AuFe in R3̄m, in the NiFe lattice / PBEsol / density of states within about 0.2 eV of the Fermi level: 0.835 states/eV per atom / mean Fermi velocity: 4.029 10⁵ m/s / spin polarisation near the Fermi level: -34.15 % / largest spin moment on one atom: 2.077 μB; vs experiment: AuFe (P4/mmm): ordered moment 2.5 μB (film, for Fe)
BaVSe₃ in P6₃/mmc, ferromagnetic / PBEsol / density of states within about 0.2 eV of the Fermi level: 0.803 states/eV per atom / spin polarisation near the Fermi level: 69.83 % / largest spin moment on one atom: 0.935 μB
AlCo in Pm3̄m, in the HfCo lattice / PBEsol / density of states within about 0.2 eV of the Fermi level: 0.695 states/eV per atom / mean Fermi velocity: 2.646 10⁵ m/s / spin polarisation near the Fermi level: 34.80 % / largest spin moment on one atom: 0.174 μB
WHfS4, sheet / PBEsol / density of states within about 0.2 eV of the Fermi level: 0.508 states/eV per atom
GaSbTe3 in R3m / LDA / density of states within about 0.2 eV of the Fermi level: 0.346 states/eV per atom
ErTiC₄ in Pmmm / r2SCAN / density of states within about 0.2 eV of the Fermi level: 0.496 states/eV per atom / spin polarisation near the Fermi level: -45.03 % / largest spin moment on one atom: 2.667 μB
TiFeAs in P6̄2m / PBEsol / density of states within about 0.2 eV of the Fermi level: 0.642 states/eV per atom / spin polarisation near the Fermi level: -24.87 % / largest spin moment on one atom: 1.299 μB
Mn2CoPd in P4/mmm, +2% uniaxial strain along [001] / PBEsol (remark: doubtful) / density of states within about 0.2 eV of the Fermi level: 0.584 states/eV per atom